[vdW-DF] Cu2AgCo2 in R-3m, rhombohedral: net magnetization = 0.63 μ_B/atom
[DFT-r2SCAN] Sn2VMn3O8 in C2/m: net magnetization = 0.20 μ_B/atom
[DFT-PBEsol] PdPtNi2 in R-3m: net magnetization = 0.52 μ_B/atom
[vdW-DF] L10 CoPt in P4/mmm: net magnetization = 1.15 μ_B/atom [observed: net moment = 1.2 μB/atom]
[DFT-PBE] NiWO4 in P2/c, spins ferromagnetic: net magnetization = 0.33 μ_B/atom
[DFT (LDA)] FeTe2 in P-3m1, trigonal (remark: not the ground state): net magnetization = 0.42 μ_B/atom
[DFT-PBE] InMn4Cr in P6_3mc, hexagonal: net magnetization = 0.12 μ_B/atom
[DFT-PBE] MoOS in F-43m, +5.4% shear strain between [001] and [110]: net magnetization = 0.67 μ_B/atom
[HSEsol] Ru2SnBaO6 in Imm2, orthorhombic: net magnetization = 0.40 μ_B/atom
[DFT-r2SCAN] ilmenite (FeTiO3): net magnetization = 0.80 μ_B/atom
[TPSS] PtCoFe2 in Cmmm, orthorhombic: net magnetization = 1.84 μ_B/atom
[RPBE] WVSe4 in P21/c, spins alternating (001) planes: net magnetization = 0.00 μ_B/atom
[DFT-PBEsol] RuPbO3 in Pm-3m, cubic: net magnetization = 0.24 μ_B/atom
[DFT-PBEsol] HfVN2 in P4/mmm, spins alternating (001) planes: net magnetization = 0.00 μ_B/atom
[DFT (LDA)] TaFeP2I2 in P-6m2, hexagonal, biaxially strained by +1.6% in the (0001) plane: net magnetization = 0.22 μ_B/atom
[revPBE] Ni3Pt2Co3 in Pm, monoclinic: net magnetization = 0.97 μ_B/atom
[DFT-PBEsol] VTiO4 in I-4m2, tetragonal, relaxed from the Pmn2_1 phase: net magnetization = 0.16 μ_B/atom
[DFT-PBE] CrTiSr2O6 in P4/mmm, tetragonal, biaxially strained by -2.25% in the (001) plane: net magnetization = 0.20 μ_B/atom
[rev-vdW-DF2] beta-H2CoO2, biaxially strained by -1% in the (0001) plane: net magnetization = 0.60 μ_B/atom
[DFT-r2SCAN] Fe3CrZn2O8 in R-3m, rhombohedral: net magnetization = 0.14 μ_B/atom
[DFT-r2SCAN] PdFe3Li3O8 in R-3m, rhombohedral, biaxially strained by -1.6% in the (0001) plane: net magnetization = 1.00 μ_B/atom
[DFT-r2SCAN] Cu3MnN in P4/mmm, tetragonal (remark: not the ground state): net magnetization = 0.66 μ_B/atom
[vdW-DF-cx] NiRhCo2 in P3m1: net magnetization = 1.14 μ_B/atom
[DFT-PBEsol] HfTi2CrN4 in Pmmm, orthorhombic, biaxially strained by -1% in the (001) plane: net magnetization = 0.22 μ_B/atom
[vdW-DF] Al4CuCdO8 in F-43m, cubic, biaxially strained by +2% in the (001) plane: net magnetization = 0.07 μ_B/atom
[DFT-PBE] FeBi2ScO6 in R3, rhombohedral, ε_[0001] = +0.75%, uniaxial (remark: not the ground state): net magnetization = 0.50 μ_B/atom
[DFT (LDA)] BaSrRu2O6 in Imm2, +2% biaxial strain in the (001) plane (remark: doubtful): net magnetization = 0.26 μ_B/atom
[DFT-PBEsol] RuAg in P-6m2, hexagonal: net magnetization = 0.09 μ_B/atom
[DFT (LDA)] MnPS3 in C2/m, monoclinic, sheared by +1.8% between the [010] and [100] axes: net magnetization = 0.00 μ_B/atom
[DFT-PBEsol] CrTiCN in R3m, rhombohedral (remark: not the ground state): net magnetization = 0.38 μ_B/atom
[DFT-PBE] α-Co in P6_3/mmc, hexagonal: net magnetization = 1.59 μ_B/atom [observed: saturation moment per atom = 1.7 μB (hcp)]
[DFT-PBE] Sn2Mn in I4/mcm, tetragonal, ε_[100] = -1%, uniaxial: net magnetization = 0.72 μ_B/atom